First-principles data

[DFT (PBEsol)] Pt2AuZn (#123): volume = 15 Å³ per atom
[DFT-LDA] VFe (#221): volume = 11 Å³ per atom; vs expt.: volume = 12.32 Å³/atom (diffraction)